Computed values

formula; space group; case; theory; remark; result; measured
NbRhAu; I4mm; -; MACE-MPA-0 (machine-learned potential); -; lowest zone-center optical phonon frequency (negative if imaginary) 106.3 1/cm; -
Ir5Ni3; I-4m2; biaxial ε_∥ = -2.4%, (001) plane; DFT (r2SCAN); -; "N(E) within ~0.2 eV of E_F 1.404 states/eV per atom; E(ε) − E(0) 22.11 meV per atom; average in-plane stress (σ_xx + σ_yy)/2 (tensile > 0) -12.07 GPa"; -
Ta5Mo; P-3m1; -; MACE-MPA-0 (machine-learned potential); -; K_0 219 GPa; -
MgLi2SiS4; I-42m; -; DFT (LDA); -; calculated bandgap energy 3.05 eV; -
La3Pd4Si4; Immm; -; hybrid DFT (HSE06); -; cell volume per atom 20.4 A^3/atom; -
LaNiO6I; P312; -; CHGNet 0.3.0 (machine-learned potential); -; K_0 110 GPa; -
Mn6Fe3Co2Ni; Cm; biaxial ε_∥ = +1.5%, (001) plane; hybrid DFT (HSE06); -; calculated bandgap energy 0.00 eV; -
C4H4TlI3N2; P-1; at p = 4 GPa; HSEsol; doubtful; hole effective mass m_h* harmonically averaged over directions 2.191 m_0; -
iron palladium; R-3m; -; DFT (r2SCAN); -; cell volume per atom 13.8 A^3/atom; -
Au2GaPb2; Cmc21; -2.25% [100] uniaxial strain; HISS; -; calculated bandgap energy 0.00 eV; -
Al4Zr2C5; R-3m; +0.5% [1-100] uniaxial strain; SevenNet-0 (machine-learned potential); -; "E(ε) − E(0) 0.255 meV per atom; stress along the uniaxial loading direction (positive for tension) 1.337 GPa"; -
Ga3AsTe3; R3m; -; DFT (r2SCAN); doubtful: it relaxed to a cell whose proportions differ from the given one's by over 8%; cell volume per atom 31.5 A^3/atom; -
Ba3CaCo2O8; P-3m1; -; MS-B86bl; "not the ground state; doubtful: it includes the strain energy of another functional's geometry"; E_form -1.95 eV per atom; -
C10H18Br2N4Te2Sn; P-1; -; DFT (LDA); doubtful: it includes the strain energy of another functional's geometry; E_form -0.21 eV per atom; -
nickel; -; +1.5% (110) biaxial strain, out-of-plane dimension fixed; DFT (r2SCAN); -; net magnetic moment μ 0.70 μB per atom; unstrained Ni (Fm-3m): saturation moment per atom 0.6 μB (bulk value)
CdN3; P21/c; at p = 4 GPa; HSE06+D3; -; cell volume per atom 13.8 A^3/atom; -
C2H12Ga2N2; P21/c; +0.75% shear strain between [001] and [010]; rMS-RPBEl; -; calculated minimum vertical band gap 5.459 eV; -
TiNi4Al5; P4/mmm; -; SevenNet-0 (machine-learned potential); -; K_0 166 GPa; -
Cr3GaN; Cmcm; -; DFT-PBEsol; doubtful; cell volume per atom 10.8 A^3/atom; -
VTe2; P-3m1; -; PBEsol+DMFT; -; calculated bandgap energy 0.00 eV; -
silver arsenate; C2/c; -; HSEsol; -; calculated bandgap energy 1.17 eV; Ag3AsO4 (P-43n): band gap 1.55 eV (powder, diffuse reflectance)
rhombohedral AgBiSe2; R-3m; -; MACE-MPA-0 (machine-learned potential); -; E_form -0.29 eV per atom; AgBiSe2 (P-3m1): formation enthalpy -94.1 kJ/mol (298 K, EMF)
FeSn4; P4/mcc; -; PET-OMat-S (machine-learned potential); doubtful: it relaxed to a cell whose proportions differ from the given one's by over 8%; K_0 54 GPa; -
C18H8N4O2; C2/m; at p = 2 GPa; rVV10; -; cell volume per atom 8.8 A^3/atom; C18H8N4O2 (C2/m) at ambient pressure: volume 10.04 Å³/atom (296 K, diffraction)
MgIrF6; R-3; -; DFT (r2SCAN); doubtful: two programs disagree under PBEsol; unit-cell parameter a 5.025 angstrom; -
Hf2MnFe3; R-3m; -; PBEsol+DMFT; -; "maximum long-time d-shell magnetic moment in the paramagnetic phase 1.569 μ_B; maximum instantaneous local moment of a d shell 2.527 μ_B; mass enhancement factor 2.375"; -
MnFeS2; P-4m2; biaxial ε_∥ = -1%, (001) plane; rev-vdW-DF2; "not the ground state; doubtful"; "m_L (most magnetic element) 0.013 μ_B; E(ε) − E(0) 1.334 meV per atom; average in-plane stress (σ_xx + σ_yy)/2 (tensile > 0) -1.020 GPa"; -
KAgO2; Pmmm; -2% biaxial strain in the (001) plane; hybrid DFT (HSE06); -; "calculated minimum vertical band gap 2.963 eV; hole effective mass m_h* harmonically averaged over directions 1.662 m_0; E(ε) − E(0) 6.076 meV per atom; average in-plane stress (σ_xx + σ_yy)/2 (tensile > 0) -2.966 GPa"; -
PtPdCuGa; P4mm; -; r²SCAN+SOC; -; E_form -0.43 eV per atom; -
C8H16N2O8S2; P-1; at 4.5 GPa; PET-MAD-S 1.6+D3(BJ) (machine-learned potential); -; cell volume per atom 7.7 A^3/atom; C8H16N2O8S2 (P-1) at ambient pressure: volume 9.32 Å³/atom (295 K, diffraction)
VNbO4; I-4m2; -; LDA+U; -; "N(E) within ~0.2 eV of E_F 0.045 states/eV per atom; spin polarization near the Fermi level 78.27 %; highest spin moment of any atom 1.840 μ_B"; -
Ca2HfSnPN3; Pm; -; DFT-PBEsol; -; E_form -0.89 eV per atom; -